Calculated properties

Formula	Space group	Case	experiment	Functional	Remark	Result
WTeMoO9	P-3m1	P-3m1-type order, 100% pairs of dissimilar atoms	-	PBEsol	-	density 5.646 g/cm³; mean distance to the nearest neighbour 1.887 Å; lattice constant a 5.349 Å; lattice constant c 13.09 Å
Sb2O3	P-3m1	-	Sb2O3 (Pccn): highest zone-centre phonon 683 cm⁻¹ (by Raman scattering)	PBE+D3(BJ)-ATM	without LO-TO splitting	top optical phonon 435 cm-1
Cu2MgSe2	P-4m2	-0.5% [100] uniaxial strain	-	PBE+D3(BJ)	-	energy relative to the unstrained cell 0.115 meV/atom; uniaxial stress, positive in tension -0.350 GPa
Sc2YN3	P-3m1	-1.6% biaxial strain parallel to (0001)	-	PBE	-	lowest optical phonon at the zone centre (negative if imaginary) 148.2 cm⁻¹
Cs2Rb2PBr	R-3m	at the lattice parameters of Rb2Cs2PCl	-	LDA	-	calculated band gap 0.2 eV
Al2NP	P-6m2	-	-	PBE0	-	calculated band gap 2.0 eV
SnGeHfZrO6	R3m	-	-	HSE06@PBE	-	calculated band gap 4.3 eV
Al4SbAs3	P-43m	-0.75% biaxial strain parallel to (001)	-	r2SCAN	-	volume 24 Å³/atom
W2TaZrSi8	C222	-3% [100] uniaxial strain	-	PBEsol	-	volume 14 Å³/atom
BiGaPt2	Pmmn	-3% biaxial strain parallel to (001)	-	PET-OMat-S (machine-learned potential)	-	energy relative to the unstrained cell 15.59 meV/atom; mean in-plane stress, positive in tension -4.107 GPa
GeSi2	I-4m2	+2% uniaxial deformation along [001], cell otherwise fixed	-	Tersoff (force field)	without LO-TO splitting	top optical phonon 500 cm-1
InBC	P-6m2	-	-	MACE-MPA-0 (machine-learned potential)	doubtful: it relaxed to a cell whose proportions differ from the given one's by over 8%	lowest optical phonon at the zone centre (negative if imaginary) -80.49 cm⁻¹